Measurements on TaN (P6/mmm) find a volume of 11.28 Å³/atom (diffraction). r2SCAN+SOC gives TaN (space group I41md) an atomic volume of 10.8 Å³/atom.
PBEsol gives TiVWCo9 (space group R3m) an atomic volume of 10.8 Å³/atom.
HSE06 predicts that CuCd2GaTe2S2 (space group C2) has an atomic volume of 26.4 Å³/atom.
r2SCAN gives orthorhombic Cu₂GeSe₂Te (space group Imm2, No. 44) an atomic volume of 23.2 Å³/atom.
HSE06 predicts that tetragonal V₂Ta₂Si₄AsP₃ (space group I4mm, No. 107) has an atomic volume of 14.2 Å³/atom.
N12 predicts that RhCuAl (space group Fmmm) (remark: doubtful: it relaxed to a cell whose proportions differ from the given one's by over 8%) has an atomic volume of 14.7 Å³/atom.
r2SCAN gives monoclinic Pt₂Ca₂SiGe (space group P2₁, No. 4) an atomic volume of 21.8 Å³/atom.
HSE06 predicts that CsIBr2 (space group R-3m) has an atomic volume of 42.6 Å³/atom.
SevenNet-l3i5 (machine-learned potential) predicts that orthorhombic NiPt₇Cu intermetallic (space group Imm2, No. 44) has an atomic volume of 14.8 Å³/atom.
r2SCAN predicts that rhombohedral NiCu₃Al₃ intermetallic (space group R3m, No. 160) has an atomic volume of 12.7 Å³/atom.
rVV10 gives ScSbSe3 (space group P21/m) an atomic volume of 27.1 Å³/atom.
optB88-vdW predicts that tetragonal barium rhodium silver nitride (Ba₂RhAgN) (space group P4/mmm, No. 123) has an atomic volume of 26.1 Å³/atom.
PET-MAD-S 1.6 (machine-learned potential) predicts that rhombohedral CaSrNF (space group R3m, No. 160) has an atomic volume of 17.2 Å³/atom.
r2SCAN gives rhombohedral Nb₂Ti₂C₃N (space group R3̄m, No. 166) an atomic volume of 10.6 Å³/atom.
r2SCAN gives rhombohedral Ru₃RhCo₃ intermetallic (space group R3m, No. 160) (remark: doubtful) an atomic volume of 12.7 Å³/atom.
PBEsol gives hexagonal MgYRh intermetallic (space group P6̄2m, No. 189) an atomic volume of 20.1 Å³/atom.